DFT results

LDA predicts that tetragonal NiCo$_{2}$Mo [I$\bar{4}$m2] has a density of states within about 0.2 eV of the Fermi energy of 1.312 states/eV per atom, an avg. Fermi velocity v$_{F}$ of 1.847 10⁵ m/s, a spin polarization around the Fermi energy of -37.01 % and a max. atomic spin moment m$_{s}$ of 0.611 Bohr magnetons. r2SCAN+D3(BJ)-ATM predicts that monoclinic C$_{6}$F$_{6}$ [P2$_{1}$/c] has a cell volume per atom of 12.0 Å³/atom. As measured, C6F6 (I41/a) has a volume of 12.62 Å³/atom (125 K, diffraction). LDA predicts that SrNb2O6 [P-31m] (remark: doubtful: it includes the strain energy of another functional's geometry) has a formation enthalpy of -3.19 eV per atom. PBEsol predicts that InGa2 [I4/mmm] (+3% uniaxial strain along [100]) has a cell volume per atom of 20.5 Å³/atom.